[DFT (PBE)] t-O₂Zr, [110]–[001] shear strain: +3.38%: computed smallest direct gap = 4.171 eV; vs expt.: O2Zr (tetragonal, P42/nmc): smallest direct gap 5.87 eV (film, nanostructure, 5 nm layers in Al2O3 nanolaminate, Al2O3 absorption subtracted, optical transmission and reflection)
[r2SCAN meta-GGA] MgCd3S2Se2 [Amm2]: computed smallest direct gap = 1.688 eV
[PBE0@PBE] In2O3 [Pbcn], +1% biaxial strain in the (001) plane: computed smallest direct gap = 3.059 eV; vs expt.: unstrained In2O3 (cubic, Ia-3): band gap 2.8 eV
[DFT (PBE)] Mo₂S₃Se, 2D sheet: computed smallest direct gap = 1.599 eV
[HSE06@PBE] HgS₂Se₂Zn₃ [Pmm2, no. 25]: computed smallest direct gap = 1.625 eV
[HSEsol] rhombohedral GeI₃Rb [R3m, no. 160], (10-10) in-plane biaxial strain of -1.5%: computed smallest direct gap = 0.368 eV
[HSEsol] InN₂Sc [P4/mmm, no. 123], -1% uniaxial strain parallel to [110]: computed smallest direct gap = 2.074 eV
[r2SCAN meta-GGA] MgCd3Te4 [Amm2]: computed smallest direct gap = 1.515 eV
[DFT (PBEsol)] Li2TaNbO6 [R3]: computed smallest direct gap = 3.524 eV
[PBE0@PBE] Se₃TeW₂ [P3m1, no. 156]: computed smallest direct gap = 2.390 eV
[WC] La2ScAlO6 [R-3]: computed smallest direct gap = 4.295 eV
[optB86b-vdW] Ga2ScN3 [P63mc], +2.4% uniaxial strain along [11-20], other dimensions held: computed smallest direct gap = 1.873 eV
[LAK] beta-quartz GeO₂: computed smallest direct gap = 3.994 eV; vs expt.: GeO2 (rutile, P42/mnm): band gap 4.68 eV
[DFT (PBEsol)] LiNaNb₂O₆ [R3, no. 146], (0001) in-plane biaxial strain of +1%: computed smallest direct gap = 3.111 eV
[DFT (PBE)] Al₃AsPSb [P3m1, no. 156], +1% uniaxial strain parallel to [11-20]: computed smallest direct gap = 0.511 eV
[HSE06 hybrid DFT] Sb₂Se₂Te [R-3m, no. 166], (0001) in-plane biaxial strain of -1%: computed smallest direct gap = 0.441 eV
[DFT (PBE)] GaO₄V [P-42₁m, no. 113]: computed smallest direct gap = 0.797 eV
[PBE0] AlGa₃N₄ [P3m1, no. 156]: computed smallest direct gap = 4.283 eV; vs expt.: AlGa3N4 (alloy, P63mc): band gap 3.95 eV (film, 106 nm, 300 K, spectroscopic ellipsometry)
[DFT (PBEsol)] LaScTa2O8 [Cm], +1.5% biaxial strain in the (001) plane: computed smallest direct gap = 3.714 eV
[DFT (PBE)] LaNbSe4 [I41/a], -3% biaxial strain in the (001) plane, other dimensions held: computed smallest direct gap = 0.737 eV
[GW (G0W0 from LDA)] 3C-SiC [F-43m], +1% biaxial strain in the (001) plane: computed smallest direct gap = 5.634 eV; vs expt.: unstrained SiC (3C, F-43m): smallest direct gap 5.8 eV (X5v-X1c critical point transition, assigned with band calculation, reflectivity)
[PW91] Ba₂NbS₆Sb [P-3m1, no. 164] (remark: doubtful: the gap is so narrow that the bands may be crossed or inverted): computed smallest direct gap = 0.279 eV
[r2SCAN meta-GGA] Ge₃N₄ [I-43d, no. 220]: computed smallest direct gap = 2.499 eV
[DFT (PBEsol)] O₄SiTe [Cmmm, no. 65]: computed smallest direct gap = 0.820 eV